Simulation summary

- CuAgHf2 (#99): PBEsol bulk modulus 136 GPa
- Ni6VTa (#65): PBEsol density of states within about 0.2 eV of the Fermi level 0.553 states/eV per atom
- TaRbOIBr3 (#1): rVV10 (remark: doubtful) mean electron effective mass 1.54 m_e
- MgCaCs2As2 (#115): r2SCAN static dielectric constant 11.4
- Al6As5Sb (#115): PBEsol elastic Debye temperature 359.0 K
- MgCdHg3O5 (P1): r2SCAN (remark: doubtful: two programs disagree under PBEsol) mean distance to the nearest neighbour 2.026 Å, lattice constant b 5.844 Å
- SnBe2GeP2As2 (#5): r2SCAN mean electron effective mass 0.33 m_e
- BiAgCd (#186): WC density of states within about 0.2 eV of the Fermi level 0.402 states/eV per atom
- SnSi7 (P-4m2), +2.4% biaxial strain in the (001) plane: r2SCAN lowest optical phonon at the zone centre (negative if imaginary) 86.29 cm⁻¹, mean lattice thermal conductivity at 300 K 46.88 W/(m K), lattice thermal conductivity across the c axis at 300 K 57.59 W/(m K), lattice thermal conductivity along the c axis at 300 K 25.47 W/(m K), mean lattice thermal conductivity at 300 K with a single isotope of each element 51.20 W/(m K)
- ordered Sb0.5As0.5Bi3 (#160): PBEsol volume 32.6 Å³/atom
- YRhInGa4 (P4/mmm): PBEsol elastic constant C33 171.4 GPa, elastic constant C44 43.98 GPa, Poisson's ratio (Hill average) 0.284, longitudinal speed of sound in a polycrystal 4.607 km/s, transverse speed of sound in a polycrystal 2.529 km/s, elastic Debye temperature 317.4 K
- wurtzite ZnS (P63mc), +2.25% shear strain between [1-100] and [0001]: LDA lowest optical phonon at the zone centre (negative if imaginary) 68.05 cm⁻¹
- La3P2S (#71): MACE-MPA-0 (machine-learned potential) bulk modulus 75 GPa
- LaBaNaBr6 (#143): MACE-MPA-0 (machine-learned potential) elastic constant C44 16.91 GPa, Poisson's ratio (Hill average) 0.303, longitudinal speed of sound in a polycrystal 3.125 km/s, transverse speed of sound in a polycrystal 1.662 km/s, elastic Debye temperature 175.4 K
- Na8SeO3 (Pm-3m): LDA shear modulus (Hill average) 23.98 GPa, Young's modulus (Hill average) 60.99 GPa, highest zone-centre vibration of the computed cell 336.4 cm⁻¹, Poisson's ratio (Hill average) 0.272, longitudinal speed of sound in a polycrystal 5.328 km/s, transverse speed of sound in a polycrystal 2.983 km/s
- CuAu2 (#139): HSE06 volume 15.7 Å³/atom
- Pd3Ga2 (I4/mmm): optB88-vdW (remark: doubtful: it includes the strain energy of another functional's geometry) formation energy -0.52 eV/atom
- AlIn4Sb2P3 (#8): BEEF-vdW formation energy -0.18 eV/atom
- ordered Mn2Ga0.5Al0.5 (#65): vdW-DF-C09 density of states within about 0.2 eV of the Fermi level 1.002 states/eV per atom
- KCs3H4O4 (#1): PBEsol volume 16.7 Å³/atom
- ordered Cs2Se0.5S2.5 (#8): PBEsol+SOC (remark: doubtful: it includes the strain energy of another functional's geometry) formation energy -0.86 eV/atom
- CuNa4NCl2 (#71): PET-OMat-S (machine-learned potential) shear modulus (Hill average) 14.89 GPa, Young's modulus (Hill average) 38.29 GPa, Poisson's ratio (Hill average) 0.286, longitudinal speed of sound in a polycrystal 4.720 km/s, transverse speed of sound in a polycrystal 2.585 km/s, elastic Debye temperature 304.4 K
- ordered Ba0.75Ca0.25 (#225), using the Ba3Sr cell parameters: r2SCAN calculated band gap 0.00 eV
- NbV2C2 (R-3m): PBEsol volume 10.9 Å³/atom
- MnCo2Sn (Fm-3m): r2SCAN net magnetic moment 1.30 μB/atom; vs experiment: saturation moment per atom = 1.27 μB (saturation magnetisation)
- Zn (Fm-3m): r²SCAN+SOC volume 14.3 Å³/atom; vs experiment: Zn (P63/mmc): volume = 15.21 Å³/atom (diffraction)
- Mg4CdSSe4 (#119): r2SCAN lowest optical phonon at the zone centre (negative if imaginary) 43.70 cm⁻¹
- AlTa5 (#65): HSE06 volume 17.7 Å³/atom
- HfAu2Rb2S4 (#21): PBEsol mean electron effective mass 0.28 m_e
- HfWO4 (#44), using the WTiO4 cell parameters: PBEsol (remark: without LO-TO splitting) highest zone-center phonon frequency 1009 cm-1
- In2Ge2ScGaTe6 (#5): r2SCAN density 6.036 g/cm³, mean distance to the nearest neighbour 2.950 Å, lattice constant a 7.458 Å, lattice constant b 13.15 Å, lattice constant c 7.418 Å, β of the conventional cell 108.4 °
- InNiTi (#194), using the TiPtIn cell parameters: PBEsol resistivity times mean free path, ρλ (in the basal plane) 23.77 10⁻¹⁶ Ω m², resistivity times mean free path, ρλ (along c) 4.949 10⁻¹⁶ Ω m²